tetragonal SnZnO$_{2}$ [P4mm] by HSE06@PBE → calculated direct gap E$_{g}$,dir 2.487 eV
monoclinic InGaAlN$_{3}$ [Cm], -1% (001) biaxial strain by PBE0@PBE → calculated direct gap E$_{g}$,dir 3.146 eV
Hf3Zr3N4O6 [Cm] by HSE06@PBE → calculated direct gap E$_{g}$,dir 4.519 eV
orthorhombic Si$_{2}$GeO$_{6}$ [C222] by r2SCAN → calculated direct gap E$_{g}$,dir 5.375 eV
SiGe [R-3m] by LAK → calculated direct gap E$_{g}$,dir 1.039 eV
orthorhombic KCuZrS$_{3}$ [Cmcm] by HSEsol → calculated direct gap E$_{g}$,dir 1.482 eV [expt.: band gap 1.4 eV (powder, diffuse reflectance)]
tetragonal Ga$_{2}$AlPAs$_{2}$ [I$\bar{4}$m2] by GW (G0W0 from PBE) → calculated direct gap E$_{g}$,dir 1.902 eV
tetragonal ordered Mg$_{0.5}$Zn$_{0.5}$S [P$\bar{4}$m2] by HSE06@PBE → calculated direct gap E$_{g}$,dir 3.610 eV
monoclinic Ga$_{2}$AlBAs$_{4}$ [Pm] by HSE06@PBE → calculated direct gap E$_{g}$,dir 0.771 eV
lead monoxide, ultrathin sheet, uniaxial strain of +3% in the sheet plane, transverse to the shortest primitive vector by HSE06 → calculated direct gap E$_{g}$,dir 3.393 eV
HfZrO4 [I41/a] by LAK → calculated direct gap E$_{g}$,dir 5.084 eV
rhombohedral arsenic(III) iodide [R$\bar{3}$], -1.6% uniaxial strain parallel to [1$\bar{1}$00] by HSE06@PBE → calculated direct gap E$_{g}$,dir 2.919 eV